First-principles data

- TaCo₂ [Fd3̄m]: TM volume 12 Å³/atom [experiment: volume 12.59 Å³/atom (diffraction)]
- UCuP2 [P4/nmm]: r²SCAN volume 17 Å³/atom